First-principles data

Crystal & Symmetry & System & Method & Remark & Result & experimental value \\
\hline
Pt9Al2Ga & P-3m1 & - & HSE & - & calculated band gap 0.00 eV & - \\
Cu2HgS2Te & P3m1 & - & PET-MAD-S 1.6 (machine-learned potential) & without LO-TO splitting & highest-frequency Γ mode without LO–TO splitting 339 cm^-1 & - \\
NiAu2CuSn2 & Immm & +0.75% uniaxial strain along [001] & r²SCAN & - & near-Fermi-level density of states (DOS, window half-width ≈ 0.2 eV) 0.408 states/eV per atom; strain energy per atom 0.349 meV per atom; σ (uniaxial, tension positive) 0.884 GPa & - \\
GaNiY & P-6m2 & - & GGA-PBEsol & - & θD^el 274.8 K & - \\
InCuS2 & R3m & - & PET-OMAD-S (machine-learned potential) & without LO-TO splitting & highest-frequency Γ mode without LO–TO splitting 335 cm^-1 & InCuS2 (I-42d): highest zone-centre phonon 328 cm⁻¹ (infrared spectroscopy) \\
Cd3MgTe4 & P-43m & - & PET-OMAD-S (machine-learned potential) & - & lattice thermal conductivity at room temperature, averaged over x, y and z 4.618 W/mK; average lattice thermal conductivity of the isotopically pure crystal at room temperature 4.688 W/mK & - \\
Ag2Al & Cm & - & HSE & - & calculated band gap 0.00 eV & - \\
PtO2 & R-3m & - & HSE06+D3 & - & density 10.49 g/cm3; average nearest-neighbour interatomic distance 2.014 Å; length of lattice vector a 3.097 Å; mean distance d_avg of the 6 nearest atoms from the Pt site 2.014 Å & PtO2 (phase not stated): density 10200 kg/m³ (298 K) \\
NbBrCl & P3m1 & constrained to the VBrCl lattice & r²SCAN+D3(BJ) & doubtful: a missing or small moment may come from starting with too little spin, or none; without LO-TO splitting & highest-frequency Γ mode without LO–TO splitting 255 cm^-1 & - \\
Rb2CsP & Fm-3m & - & MS2 & - & average volume per atom 37.2 Å3/atom & - \\
InCuNi2 & Fm-3m & - & GGA-PBEsol & - & average volume per atom 12.8 Å3/atom & - \\
TaRb2SBr5 & I4mm & - & GGA-PBEsol & - & enthalpy of formation -1.44 eV per atom & - \\
InBN2 & P-4m2 & - & r²SCAN & - & lattice thermal conductivity at room temperature, averaged over x, y and z 26.94 W/mK; in-plane (⊥ c) lattice thermal conductivity at room temperature 29.19 W/mK; lattice contribution to the c-axis thermal conductivity at room temperature 22.46 W/mK; average lattice thermal conductivity of the isotopically pure crystal at room temperature 27.10 W/mK & - \\
antimonselite (Sb2Se3) & - & ε_[001] = -2%, uniaxial & HSE06+D3 & - & average volume per atom 27.4 Å3/atom & unstrained Sb2Se3 (Pnma): volume 27.09 Å³/atom (diffraction) \\
Tl2YLaS4 & P2/m & (001)-plane biaxial strain: +2.4% & GGA-PBEsol & without LO-TO splitting & highest-frequency Γ mode without LO–TO splitting 254 cm^-1 & - \\
Hg2CdS2Se & Cmc21 & - & PET-OMAD-S (machine-learned potential) & - & average volume per atom 26.2 Å3/atom & - \\
Ta2W & C2/m & - & GGA-PBEsol & - & mean distance d_avg of the 14 nearest atoms from the Ta site 2.993 Å & - \\
PtHf2S6 & P-3m1 & - & optB88-vdW & - & enthalpy of formation -1.44 eV per atom & - \\
MnP-type IrSi & - & - & LDA & - & near-Fermi-level density of states (DOS, window half-width ≈ 0.4 eV) 0.400 states/eV per atom & - \\
AlRu3Ta4 & P4/mmm & - & GGA-PBEsol & without LO-TO splitting & highest-frequency Γ mode without LO–TO splitting 292 cm^-1 & - \\
NiP2O6 & C2/m & - & vdW-DF & doubtful: it includes the strain energy of another functional's geometry & enthalpy of formation -1.59 eV per atom & - \\
ScLi2NaP2 & P-3m1 & - & r²SCAN & - & wavenumber of the lowest-lying optical phonon at the Brillouin zone centre (negative if imaginary) 102.0 cm^-1; mean high-frequency relative permittivity 10.24; isotropically averaged refractive index n(λ → ∞) 3.199 & - \\
MgZnTe2 & P-4m2 & +1% biaxial strain in the (100) plane & AM05 & - & calculated minimum direct band gap 1.564 eV & - \\
Zn3Mo & P4/mmm & - & HSEsol+SOC & - & near-Fermi-level density of states (DOS, window half-width ≈ 0.2 eV) 0.389 states/eV per atom; ⟨vF⟩ 5.875 10⁵ m/s & - \\